First-principles data

PbSnTeSe (space group Pmm2) (uniaxial strain ∥ [100]: -1%) was studied in HSE, where its calculated direct band gap equals 0.266 eV, its strain energy Es equals 0.495 meV atom⁻¹ and its longitudinal stress in uniaxial tension (+) or compression (−) equals -0.495 GPa.
Within GGA-PBEsol, Co2Ir3Al4 (space group Pmmm) (UUD spin structure) (remark: doubtful) is found to have an energy relative to the state initialized with parallel spins of 36.41 meV per Co atom.
Measurements on LaN (Fm-3m) at ambient pressure find a volume of 18.50 Å³/atom (diffraction). rock-salt LaN (space group Fm-3m) (at 3 GPa) was studied in HSE, where its cell volume per atom equals 18.1 Å³/atom.
Sr2BaNbO6 (space group C2/m) (on the lattice of Sr2CaNbO6) was studied in r²SCAN, where its mean nearest-neighbour (NN) spacing equals 2.078 Å and its mean bond length between the Ba site and its 6 nearest neighbours equals 2.441 Å.
C7H6Cl4N2O2 (space group Cc) was studied in rVV10, where its me* equals 3.36 m_e.
A15 V3Pt (uniaxial strain ∥ [111]: -1%) was studied in GGA-PBEsol, where its near-Fermi-level density of states (DOS, window half-width ≈ 0.2 eV) equals 1.442 states/eV per atom, its strain energy Es equals 1.023 meV atom⁻¹ and its longitudinal stress in uniaxial tension (+) or compression (−) equals -2.337 GPa.
Li2PtBr6 (space group Fm-3m) was studied in DD-RSH-CAM, where its calculated direct band gap equals 2.828 eV.
In the lab, unstrained MgSiO3 (enstatite, Pbca) shows a band gap of 8.8 eV (300 K, normal-incidence specular reflectance). Within SCAN0, high-pressure clinoenstatite (MgSiO3) (space group C2/c) (+5.4% shear strain between [001] and [010]) is found to have a calculated VBM–CBM gap of 7.79 eV.
W2CrTe4Se2 (space group P3m1) (ferromagnetic configuration) was studied in r²SCAN (remark: doubtful: it includes the strain energy of another functional's geometry), where its formation energy from the elements equals -0.20 eV per atom.
Within GGA-PBEsol, NiNa2CuO4 (space group P2/m) (remark: doubtful: two programs disagree under PBEsol) is found to have a near-Fermi-level density of states (DOS, window half-width ≈ 0.2 eV) of 0.508 states/eV per atom, a spin polarisation near the Fermi level of -1.12 % and a highest spin magnetic moment among all atomic sites of 0.739 μB.
Within TM, AlIn2N2P (space group P3m1) (+2.25% shear strain between [11-20] and [1-100]) is found to have a near-Fermi-level density of states (DOS, window half-width ≈ 0.2 eV) of 0.107 states/eV per atom.
As measured, unstrained InN (P63mc) has a band gap of 0.7 eV (300 K, direct). wurtzite InN (space group P63mc) (+3% shear strain between [11-20] and [1-100]) was studied in HSE, where its calculated direct band gap equals 0.666 eV, its strain energy Es equals 2.670 meV atom⁻¹ and its shear stress τ equals 1.878 GPa.
TaSi3CGe3 (space group P3m1) was studied in SCAN+rVV10, where its near-Fermi-level density of states (DOS, window half-width ≈ 0.2 eV) equals 0.260 states/eV per atom.
Within r²SCAN, In4C3 (space group R-3m) (uniaxial strain ∥ [11-20]: +3%) is found to have a near-Fermi-level density of states (DOS, window half-width ≈ 0.2 eV) of 0.026 states/eV per atom, a strain energy Es of 7.122 meV atom⁻¹ and a longitudinal stress in uniaxial tension (+) or compression (−) of 4.501 GPa.
Within LAK, CoNi (space group Pm-3m) (remark: doubtful: it includes the strain energy of another functional's geometry) is found to have a formation energy from the elements of 0.14 eV per atom.
Within SevenNet-l3i5 (machine-learned potential), BaLaTi2N5 (space group P4/mmm) is found to have a cell volume per atom of 14.4 Å³/atom.